Calculated properties

Ga₃PSb₂ [I4̄m2], pressurized to 1.5 GPa by PBEsol → atomic volume 24.9 A^3/atom
cobalt zinc germanide (Co₂ZnGe₂) [P3̄m1] by PET-OMat-S (machine-learned potential) → lowest optical phonon frequency at Γ (imaginary shown as negative) 126.3 1/cm
ordered TiPtSn₀.₇₅Si₀.₂₅ [Pmm2] by LC-ωPBE → calculated minimum direct band gap 5.486 eV
ZnTlAlSe₃Te [P1], (001) biaxial strain, ε = -0.5% by PBEsol (remark: without LO-TO splitting) → highest phonon wavenumber at q = 0 (without LO–TO splitting) 349 1/cm
Ba₄RhAsBrCl [P2/m], -1% [010] uniaxial strain by PBEsol → energy relative to the unstrained structure 0.419 meV per atom, tension-positive uniaxial stress -0.391 GPa
BaCrF6 [R-3m], at 12 GPa by WC → atomic volume 12.0 A^3/atom [expt.: BaCrF6 (R-3m) at ambient pressure: volume 13.83 Å³/atom (diffraction)]
yttrium copper arsenide (YCuAs) [P6̄m2] by PET-OMat-S (machine-learned potential) → formation energy per atom -0.90 eV per atom
B3 AlP, -1% [110] uniaxial strain by PBEsol → lowest optical phonon frequency at Γ (imaginary shown as negative) 435.9 1/cm, isotropic average of the lattice thermal conductivity tensor at room temperature 87.13 W/m-K, Tr(κ_L)/3 at room temperature with zero isotopic mass variance 87.13 W/m-K [expt.: unstrained AlP (F-43m): thermal conductivity 0.9 W/(cm K) (300 K)]
intermetallic Co₃PdNi₈ [C2/m] by r2SCAN → atomic volume 11.0 A^3/atom
cadmium tin selenide (CdSn₃Se₄) [P4/mmm], shear strain of +1.5% between the [100] and [001] directions by HSE06 → DOS near E_F (about ±0.2 eV) 0.046 states/eV per atom, energy relative to the unstrained structure 0.340 meV per atom, shearing stress (τ) 0.274 GPa
NaSbS₂ [R3m] by PBEsol (remark: doubtful) → static dielectric constant ε_0 58.0
BiSeCl [Cmc2₁] by rVV10 → ω_max(Γ) of the simulation cell 203.7 1/cm
TeO₂ [Fdd2], (001) biaxial strain, ε = +2% by PBEsol (remark: without LO-TO splitting) → highest phonon wavenumber at q = 0 (without LO–TO splitting) 706 1/cm [expt.: unstrained TeO2 (P43212): highest zone-centre phonon 786 cm⁻¹ (single crystal, 85 K, Raman scattering)]
B₂AsSb [R3m], +3% [11̄00] uniaxial strain by PET-MAD-S 1.6 (machine-learned potential) → isotropic average of the lattice thermal conductivity tensor at room temperature 231.0 W/m-K, in-plane (⊥ c) lattice thermal conductivity at room temperature 269.5 W/m-K, κ_ph ∥ c at room temperature 154.1 W/m-K, Tr(κ_L)/3 at room temperature with zero isotopic mass variance 283.8 W/m-K
vanadium selenide (VSe) [P6₃/mmc], -1% [0001] uniaxial strain by MACE-MPA-0 (machine-learned potential) (remark: not the ground state) → energy relative to the unstrained structure 0.299 meV per atom, tension-positive uniaxial stress -0.525 GPa
Dy₂CN₂O₂ [P3̄m1], at the lattice parameters of La₂CN₂O₂ by PBEsol+SOC → DOS near E_F (about ±0.2 eV) 2.000 states/eV per atom, max. atomic spin moment m_s 4.720 μB, magnitude of the largest atomic orbital magnetic moment 2.655 μB
tantalum niobium titanium carbide (TaNbTi₂C₃) [R3m] by HSE06 → atomic volume 11.8 A^3/atom
rock-salt InSe [Fm-3m], +1% uniaxial strain along [001] by LDA (remark: without LO-TO splitting) → highest phonon wavenumber at q = 0 (without LO–TO splitting) 110 1/cm [expt.: unstrained InSe (γ (3R), R3m): highest zone-centre phonon 225 cm⁻¹ (single crystal, A1 nonpolar mode, Raman scattering)]
Cd2HgZn3S6 [P3m1], -2% biaxial strain in the (10-10) plane by PBEsol (remark: without LO-TO splitting) → highest phonon wavenumber at q = 0 (without LO–TO splitting) 346 1/cm
SrGa2S4 [I422] by DD-RSH-CAM → calculated E_g 4.72 eV [expt.: SrGa2S4 (orthorhombic, Fddd): band gap 4.4 eV]
intermetallic ReFePd [P3m1] by PBEsol+DMFT (remark: not the ground state) → calculated E_g 0.00 eV
Al₃BP₄ [Cm] by r2SCAN → longitudinal sound speed in the polycrystalline material 8.559 km s⁻¹, shear sound speed (polycrystalline) 4.972 km s⁻¹, Θ_D (elastic) 624.7 K
Sr2HfS4 [Pbam], +0.5% uniaxial strain along [010] by r2SCAN → cell parameter a 7.324 angstrom, unit-cell edge length b 12.00 angstrom, c 3.987 angstrom, calculated density 4.567 g cm⁻³, mean NN distance 2.660 angstrom, shortest S–neighbor distance in the first coordination shell 2.508 angstrom
bismuth chromium indium oxide (Bi₂CrInO₆) [R3] by BLYP (remark: doubtful: it includes the strain energy of another functional's geometry) → formation energy per atom -1.46 eV per atom